Comparing methods with experiment: volume

Bi2GeO5 (Cmc21): calculated: r²SCAN+D4 14.44 Å³/atom; hybrid DFT (HSE06) 14.87 Å³/atom; DFT (PBEsol) 14.41 Å³/atom; DFT (PBE) 15.24 Å³/atom; MACE-MPA-0 (machine-learned potential) 15.24 Å³/atom; PET-MAD-S 1.6 (machine-learned potential) 14.71 Å³/atom; MACE-MPA-0+D3(BJ) (machine-learned potential) 14.68 Å³/atom; DFT (r2SCAN) 14.65 Å³/atom | experiment: 14.46 Å³/atom (diffraction)
RbZn(SO4)Cl (P21/c): calculated: DFT (r2SCAN) 18.28 Å³/atom | experiment: 18.04 Å³/atom (diffraction)
IrSb2C3O3F13 (P-1): calculated: r²SCAN+rVV10 15.01 Å³/atom | experiment: 15.82 Å³/atom (103 K, diffraction)
CaBiO(CO3)F (Pcca): calculated: DFT (r2SCAN) 12.18 Å³/atom | experiment: 12.21 Å³/atom (diffraction)
KYS2 (R-3m): calculated: WC 25.16 Å³/atom; r²SCAN+D3(BJ)-ATM 25.5 Å³/atom; r²SCAN+D3(BJ) 25.39 Å³/atom; hybrid DFT (HSE06) 25.89 Å³/atom; DFT (PBEsol) 25.05 Å³/atom; TPSS 26.16 Å³/atom; DFT-LDA 24.07 Å³/atom; DFT (r2SCAN) 25.88 Å³/atom | experiment: 25.54 Å³/atom (293 K, diffraction)
Ba3CaRu2O9 (P63/mmc): calculated: DFT (r2SCAN) 14.69 Å³/atom | experiment: 14.60 Å³/atom (diffraction); 14.64 Å³/atom (diffraction)
ZrCr5P3 (P21/m): calculated: DFT (r2SCAN) 13.31 Å³/atom | experiment: 13.13 Å³/atom (293 K, diffraction)
Ba2TiOF6 (Cc): calculated: DFT (PBE) 16 Å³/atom; DFT (PBEsol) 15.07 Å³/atom; PET-OMat-S (machine-learned potential) 16.16 Å³/atom; DFT (r2SCAN) 15.37 Å³/atom; hybrid DFT (HSE06) 15.61 Å³/atom; r²SCAN+U+rVV10 15.09 Å³/atom | experiment: 15.49 Å³/atom (diffraction)
monoclinic CBr4 (C2/c): calculated: PET-OMAD-S+D3(BJ) (machine-learned potential) 27.16 Å³/atom; r²SCAN+D3(BJ) 30.03 Å³/atom; r²SCAN+rVV10 29.15 Å³/atom; rev-vdW-DF2 29.86 Å³/atom; rVV10 28.91 Å³/atom; HSE06+D3(BJ) 29.43 Å³/atom | experiment: 31.88 Å³/atom (diffraction)
Sn2(PO4)Cl (Ama2): calculated: PET-OMAD-S (machine-learned potential) 17.28 Å³/atom; DFT (PBEsol) 17.27 Å³/atom; DFT (r2SCAN) 17.86 Å³/atom; r²SCAN+rVV10 17.31 Å³/atom | experiment: 17.37 Å³/atom (diffraction)
PaCl4 (I41/amd): calculated: DFT (PBEsol) 25.72 Å³/atom; r²SCAN+rVV10 26.29 Å³/atom; SevenNet-0 (machine-learned potential) 27.62 Å³/atom; PET-OMat-S (machine-learned potential) 27.48 Å³/atom; MACE-MPA-0 (machine-learned potential) 27.66 Å³/atom; DFT (r2SCAN) 27.04 Å³/atom | experiment: 26.25 Å³/atom (diffraction)
SmAg2In (Fm-3m): calculated: DFT (r2SCAN) 21.69 Å³/atom | experiment: 21.45 Å³/atom (diffraction)